GLLB-SC run on SnGeS2 in R3m finished: direction-averaged hole mass mh (harmonic mean) = 0.225 m_0
DFT (PBEsol) run on CdF2 in P6222 (remark: without LO-TO splitting) finished: highest Γ-point phonon frequency = 546 1/cm [experimental value: CdF2 (Fm-3m): highest zone-centre phonon = 315 cm⁻¹ (300 K, Raman scattering)]
AM05 run on CuAl2-type Ta2Ni in I4/mcm finished: computed Eg = 0.00 eV [experimental value: band gap = 0 eV (C16, a metal, no gap)]
DFT (PBEsol) run on HfSi3C2Ge2 in P3m1, at 6 GPa finished: density of states within about 0.2 eV of the Fermi energy = 0.398 states/eV per atom
PBE+U run on Na3Li3CoO4 in P63mc finished: cell volume per atom = 11.2 Å3/atom
rev-vdW-DF2 run on Sc2Ge2O5 in P-3m1 finished: lattice constant a = 3.256 Å, lattice constant c = 12.83 Å, density = 4.443 g/cc, nearest-neighbor distance averaged over all atoms = 2.202 Å
DFT (r2SCAN) run on RuNiGaAl in P4mm, -1% biaxial strain in the (001) plane finished: density of states within about 0.2 eV of the Fermi energy = 0.330 states/eV per atom, average Fermi velocity = 5.518 10⁵ m/s
HSE06@PBE run on InSbNP in P3m1, +2% biaxial strain in the (0001) plane (remark: doubtful: the step to a band edge, which was taken from another method's bands, may not hold here) finished: computed Eg = 0.00 eV
DFT-LDA run on CdZn2S3 in P3m1, on the lattice of CdZn2Se3 finished: computed Eg = 1.01 eV
B3LYP run on La2YLuO6 in P3m1 finished: computed Eg = 5.45 eV
DFT-LDA run on Pd3PtGe2Si2 in Pm finished: density of states within about 0.2 eV of the Fermi energy = 0.263 states/eV per atom
SCAN run on ordered Hf0.25Ti0.75Si in Pmmm, at 7.5 GPa finished: density of states within about 0.2 eV of the Fermi energy = 0.452 states/eV per atom
PET-OMat-S (machine-learned potential) run on Ta2WMoP4 in Pm (remark: without LO-TO splitting) finished: highest Γ-point phonon frequency = 405 1/cm
DFT (PBE) run on SrCaHf2O6 in P4mm finished: computed minimum direct band gap = 3.996 eV
HSE06@PBE run on Sb2STe2, sheet, +2.25% biaxial strain in its plane (remark: doubtful: the k-points may have missed a band edge, or a crossing of bands) finished: computed Eg = 1.16 eV
PET-MAD-S 1.6 (machine-learned potential) run on Zr3Si3N8 in Pm finished: incompressibility = 177 GPa
DFT (PBE) run on ZrTaPtZn in P4mm finished: E_f = -0.34 eV per atom
WC run on Hg3S2Te in I-4m2 finished: lowest optical phonon frequency at Γ (imaginary shown as negative) = 22.17 1/cm
DFT (PBE) run on beta-NaS in P63/mmc (remark: doubtful) finished: mean clamped-ion dielectric constant = 4.067, direction-averaged n(0) = 2.017
DFT-LDA run on ordered Sc0.75Al0.25N in Cmmm finished: lowest optical phonon frequency at Γ (imaginary shown as negative) = 175.4 1/cm
PBE+D3 run on MgHgZnTe3 in P3m1 (remark: without LO-TO splitting) finished: highest Γ-point phonon frequency = 269 1/cm
DFT (PBEsol) run on Cu3Al2 in C2/m, +0.5% biaxial strain in the (001) plane finished: lattice constant a = 8.671 Å, lattice parameter b = 2.921 Å, lattice constant c = 6.337 Å, density = 6.372 g/cc, nearest-neighbor distance averaged over all atoms = 2.528 Å, minimum first-shell distance around Cu = 2.528 Å [experimental value: unstrained Cu3Al2 (δ): density = 6.25 g/cm³]
DFT (PBEsol) run on Sr2AlTaO6 in P4/mmm, -0.5% uniaxial strain along [100] finished: lattice constant c = 7.803 Å, density = 6.659 g/cc, nearest-neighbor distance averaged over all atoms = 2.075 Å, minimum first-shell distance around Sr = 2.577 Å, maximum first-shell Sr–neighbour separation r_max = 2.962 Å, average transverse strain = 0.116 %
DFT (r2SCAN) run on wurtzite Si0.5Ge0.5 in P63mc finished: polycrystalline longitudinal elastic wave velocity vl = 6.574 km s⁻¹, speed of sound (shear waves, polycrystal) = 4.012 km s⁻¹, Debye temperature from elastic constants = 474.8 K